DFT results

Experimentally, La4Ti3O12 (R-3) has a band gap of 3.95 eV (powder, diffuse reflectance onset). r2SCAN meta-GGA gives La4Ti3O12 (R-3, No. 148) a calculated energy gap of 3.4 eV.
MS2 gives Sr2AlVO6 (Fm-3m, No. 225) (remark: doubtful) an electron effective mass of 1.31 m0.
r2SCAN meta-GGA predicts that Pt4Al (I4/m, No. 87) has a mean atomic volume of 15 Å³ per atom.
evGW0@PBEsol predicts that Cs2SrZn2Se4 (C2/m, No. 12) has a calculated energy gap of 3.1 eV.